MnHgS₂ in P3m1, no. 156
functional: LDA
remark: not the ground state
c44: 11.70 GPa
maximum local spin moment: 4.649 μB

ZnHgSTe in R3m, no. 160
functional: MACE-MPA-0 (machine-learned potential)
c44: 12.05 GPa
ν (Hill average): 0.355
polycrystalline longitudinal sound velocity: 2.925 km/s
transverse sound velocity v_t of the polycrystalline aggregate: 1.389 km/s
θ_D from elastic constants: 152.7 K

HfMnSi in P6₃/mmc, no. 194
functional: MACE-MPA-0 (machine-learned potential)
c44: 69.21 GPa
ν (Hill average): 0.270
polycrystalline longitudinal sound velocity: 4.865 km/s
transverse sound velocity v_t of the polycrystalline aggregate: 2.731 km/s
θ_D from elastic constants: 363.6 K

SnHfSi₂O₈ in I4̄m2, no. 119
functional: SevenNet-l3i5 (machine-learned potential)
c44: 84.10 GPa

Ge₉Si in R3m, no. 160
functional: Tersoff (force field)
c44: 53.15 GPa
ν (Hill average): 0.202
empirically estimated Vickers hardness: 8.731 GPa
polycrystalline longitudinal sound velocity: 5.529 km/s
transverse sound velocity v_t of the polycrystalline aggregate: 3.378 km/s
θ_D from elastic constants: 394.3 K

Tl₂PBr in P4/mmm, no. 123
functional: SevenNet-0 (machine-learned potential)
c44: 5.41 GPa
ν (Hill average): 0.416
polycrystalline longitudinal sound velocity: 2.467 km/s
transverse sound velocity v_t of the polycrystalline aggregate: 0.937 km/s
θ_D from elastic constants: 107.9 K

TiPb₂SiO₆ in P4/mmm, no. 123
functional: SevenNet-l3i5 (machine-learned potential)
c44: 115.5 GPa

CdS in P63/mmc
functional: PET-OMAD-S (machine-learned potential)
c44: 8.28 GPa

Zr₄HfO₁₀ in I4/mmm, no. 139
functional: SevenNet-l3i5+D3(BJ) (machine-learned potential)
c44: 64.54 GPa
ν (Hill average): 0.327
polycrystalline longitudinal sound velocity: 7.219 km/s
transverse sound velocity v_t of the polycrystalline aggregate: 3.659 km/s
θ_D from elastic constants: 547.3 K

MoTaGeSi₃ in P4mm, no. 99
functional: PET-OMat-S (machine-learned potential)
c44: 159.3 GPa
ν (Hill average): 0.195
polycrystalline longitudinal sound velocity: 6.604 km/s
transverse sound velocity v_t of the polycrystalline aggregate: 4.063 km/s
θ_D from elastic constants: 546.4 K

TiMoN2 in P-6m2
functional: PET-MAD-S 1.6 (machine-learned potential)
c44: 200.4 GPa
ν (Hill average): 0.330
polycrystalline longitudinal sound velocity: 7.962 km/s
transverse sound velocity v_t of the polycrystalline aggregate: 4.012 km/s
θ_D from elastic constants: 625.5 K

MnFe2Ni9 in P-3m1
functional: MEAM (force field)
c44: 73.51 GPa

Co₃Rh₃WMo in P4̄m2, no. 115
functional: SevenNet-0 (machine-learned potential)
c44: 77.66 GPa
ν (Hill average): 0.407

HgZn₂S₃ in P3m1, no. 156
functional: Stillinger-Weber (force field)
c44: 22.26 GPa

TiN in Fm-3m, on the lattice of ZrN
functional: GGA-PBEsol
c44: 127.8 GPa
ν (Hill average): 0.129
polycrystalline longitudinal sound velocity: 6.837 km/s
transverse sound velocity v_t of the polycrystalline aggregate: 4.463 km/s
θ_D from elastic constants: 639.5 K
measured: unstrained TiN (cubic, Fm-3m): Poisson's ratio 0.19; unstrained TiN (rock-salt (B1), Fm-3m): Debye temperature 636 K

In₄CuAg in I422, no. 97
functional: PET-MAD-S 1.6 (machine-learned potential)
c44: 8.02 GPa
ν (Hill average): 0.392
polycrystalline longitudinal sound velocity: 3.082 km/s
transverse sound velocity v_t of the polycrystalline aggregate: 1.300 km/s
θ_D from elastic constants: 158.7 K

Ga₄NP₃ in R3m, no. 160
functional: PET-MAD-S 1.6 (machine-learned potential)
c44: 51.40 GPa

rock-salt HfN in Fm-3m
functional: GGA-PBE
c44: 126.1 GPa
ν (Hill average): 0.249
polycrystalline longitudinal sound velocity: 5.935 km/s
transverse sound velocity v_t of the polycrystalline aggregate: 3.431 km/s
θ_D from elastic constants: 501.3 K
measured: C44 150 GPa (rock salt), Poisson's ratio 0.25 (cubic), Debye temperature 291 K (NaCl type, 298 K, diffraction, X-ray Debye-Waller factors)

trigonal Te in P3121
functional: PET-OMat-S+D3(BJ) (machine-learned potential)
c44: 36.41 GPa
ν (Hill average): 0.336
polycrystalline longitudinal sound velocity: 2.788 km/s
transverse sound velocity v_t of the polycrystalline aggregate: 1.385 km/s
θ_D from elastic constants: 144.7 K
measured: C44 31.4 GPa (trigonal, single crystal), Poisson's ratio 0.33 (hexagonal), longitudinal speed of sound 2610 m/s (hexagonal, 293 K), transverse speed of sound 1.41 km/s (polycrystal, 98% dense, ultrasonic pulse-echo), Debye temperature 153 K (low-temperature value)

Al₂YLaO₆ in P3̄m1, no. 164
functional: MACE-MPA-0+D3(BJ) (machine-learned potential)
c44: 117.4 GPa

LuMg₃ in Pm3̄m, no. 221
functional: GGA-PBEsol
c44: 41.74 GPa
ν (Hill average): 0.335

NbTa₄C₅ in R3̄m, no. 166
functional: PET-MAD-S 1.6 (machine-learned potential)
c44: 200.2 GPa

In₂ZnGeO₆ in P6̄m2, no. 187
functional: MACE-MPA-0 (machine-learned potential)
c44: 56.54 GPa
ν (Hill average): 0.342
polycrystalline longitudinal sound velocity: 5.205 km/s
transverse sound velocity v_t of the polycrystalline aggregate: 2.549 km/s
θ_D from elastic constants: 367.3 K

In₉ScLu₂ in P3̄m1, no. 164
functional: PET-OMAD-S (machine-learned potential)
c44: 21.28 GPa
ν (Hill average): 0.336
polycrystalline longitudinal sound velocity: 3.275 km/s
transverse sound velocity v_t of the polycrystalline aggregate: 1.627 km/s
θ_D from elastic constants: 191.7 K